| formula | symmetry | case | method | remark | result | observed |
|---|---|---|---|---|---|---|
| hexagonal Sr3Hg3As2P | P-6 | - | PET-OMat-S (machine-learned potential) | - | ΔH_f -0.65 eV/atom | - |
| monoclinic ordered Sn0.3125Ge0.6875 | Pm | -0.8% biaxial strain in the (001) plane | DFT-PBEsol | - | average volume per atom 26.1 Å3/atom | - |
| rhombohedral Rb2Li2AsBr | R3m | on the lattice of K2Li2AsBr | DFT-PBEsol | - | theoretical smallest direct gap 0.408 eV | - |
| monoclinic HfNb3S8 | P2/m | - | DFT (LDA) | - | N(E) within ~0.4 eV of E_F 0.455 states/eV per atom | - |
| trigonal SnTa4C3Ge2 | P3m1 | - | DFT-PBE | - | average volume per atom 17.4 Å3/atom | - |
| tetragonal Cu2TlGaS4 | I-4 | - | DFT (LDA) | - | theoretical bandgap energy 0.00 eV | - |
| monoclinic tritellurium dichloride (Te3Cl2) | P21/c | - | r2SCAN+D3(BJ) | - | average volume per atom 31.0 Å3/atom | volume 30.26 Å³/atom (diffraction) |
| hexagonal yttrium scandate (YScO3) | P63/mmc | +1.6% uniaxial strain along [1-100] | DFT-PBE | - | avg. transverse strain ε_T -0.529 % | - |
| AgCd | Pm-3m | - | PBE+D3 | - | average volume per atom 19.1 Å3/atom | volume 18.46 Å³/atom (diffraction) |
| monoclinic CoPtPd2Si4 | Pm | +1.5% uniaxial strain along [001], other dimensions held | DFT-PBE | - | average nearest-neighbour interatomic distance 2.387 Å; shortest Pd nearest-neighbour distance 2.427 Å; maximum distance from Pd to its first-shell neighbors 2.927 Å | - |
| monoclinic ordered NiSi0.125Ge0.875 | Pm | +2.4% biaxial strain in the (001) plane | DFT-PBEsol | - | cell parameter a 5.446 Å; cell length b 3.498 Å; c-axis length 11.11 Å; crystallographic density D_x 7.896 g/cm³; average nearest-neighbour interatomic distance 2.334 Å; shortest Ni nearest-neighbour distance 2.280 Å | - |
| hexagonal PbSrHf2O6 | P-6m2 | on the lattice of PbSrPt2O6 | DFT-PBEsol | doubtful | hole conductivity effective mass (directional harmonic mean) 1.230 mₑ | - |